* α-magnesium hydride: hybrid DFT (HSE06) computed band gap Eg 4.83 eV
* BaTe4O9 (C2/c): HSE06+D3 computed band gap Eg 4.27 eV
* tin selenohypodiphosphate (Sn2P2Se6) (P21/c), on the r2SCAN+rVV10 structure: G0W0@r2SCAN computed band gap Eg 1.98 eV [measured: band gap 1.73 eV (single crystal)]
* corundum-type vanadium sesquioxide (R-3c): HSE06+D3 computed band gap Eg 1.99 eV [measured: V2O3 (phase not stated): band gap 0.6 eV (approximate, insulating phase below about 150 K)]
* spinel CdCr2O4 (Fd-3m): r2SCAN0 computed band gap Eg 5.23 eV
* chalcopyrite CuAlSe2 (I-42d), on the r2SCAN structure: hybrid DFT (HSE06) computed band gap Eg 2.28 eV [measured: band gap 2.71 eV (chalcopyrite)]
* weissbergite (thallium antimony sulfide) (P-1), on the r2SCAN+rVV10 structure: DD-r2SCANH with spin-orbit coupling computed band gap Eg 1.97 eV [measured: band gap 1.54 eV (300 K, indirect, electroabsorption)]
* cesium mercury iodide (Cs2Hg3I8) (Cm): HSE06+D3 (remark: it relaxed far from the starting structure) computed band gap Eg 2.63 eV
* zircon-type lutetium phosphate (I41/amd): DFT (PBEsol) computed band gap Eg 5.98 eV [measured: band gap 8.27 eV (approximate)]
* mercury indium telluride (HgIn2Te4) (I-42m): r2SCAN, corrected for spin-orbit coupling computed band gap Eg 0.62 eV [measured: band gap 0.9 eV (defect stannite, single crystal, 300 K, direct, E perpendicular to c, electroreflectance)]
* barium indium selenide (Ba2In2Se5) (Pbca): PBE0 computed band gap Eg 3.03 eV
* antifluorite magnesium plumbide, on the r2SCAN structure: r2SCANh computed band gap Eg 0.58 eV
* BaIn2O4 (P21/c): SCAN computed band gap Eg 1.79 eV [measured: band gap 2.8 eV (monoclinic, powder, diffuse reflectance)]
* barium samarium indium selenide (Ba2SmInSe5) (Cmc21): DFT (PBE) (remark: 4f levels left out) computed band gap Eg 1.12 eV
* yttrium aluminum garnet (YAG), on the r2SCAN structure: B3LYP computed band gap Eg 6.64 eV [measured: optical gap 6.9 eV (295 K, host exciton peak)]
* rock-salt vanadium monoxide: r2SCAN+rVV10 computed band gap Eg 1.55 eV